Formula  Space group  Theory  Remark  Highest zone-center phonon [cm-1]  experiment
Ba(O2)3  C2/c  r²SCAN  has imaginary modes; without LO-TO splitting  1409  -
La2IrO5  I4/m  r²SCAN  has imaginary modes; without LO-TO splitting  742  -
NiMnFeO4  Imma  r2SCAN+U  has imaginary modes; without LO-TO splitting  693  -
orthorhombic CaVO3  Pnma  PBEsol+U  without LO-TO splitting  762  -
cesium sulfamate (CsNH2SO3)  P21/c  r²SCAN  without LO-TO splitting  3430  -
Sr2InAlS5  Cmc21  r²SCAN  without LO-TO splitting  509  -
zirconium disulfide (ZrS2)  P21/m  r²SCAN  without LO-TO splitting  351  ZrS2 (1T trigonal, P-3m1): highest zone-centre phonon = 334 cm⁻¹ (300 K, micro-Raman spectroscopy)
AgSbO3  Fd-3m  r²SCAN  has imaginary modes; without LO-TO splitting  824  -
CdSe2O5  C2/c  r²SCAN  has imaginary modes; without LO-TO splitting  874  -
GaAlO2  R-3m  r²SCAN  without LO-TO splitting  726  -
YPtGe  Pnma  r²SCAN  without LO-TO splitting  236  -
Zn2FeV3O8  R-3m  r2SCAN+U  without LO-TO splitting  696  -
La2CoScO6  Fm-3m  r2SCAN+U  has imaginary modes; without LO-TO splitting  813  -
aluminum sulfide (Al2S3)  I41/amd  r²SCAN  without LO-TO splitting  502  -
banalsite (Na2BaAl4Si4O16)  Iba2  r²SCAN  without LO-TO splitting  1103  -
NaAlI4  Pnma  r2SCAN+rVV10  without LO-TO splitting  366  -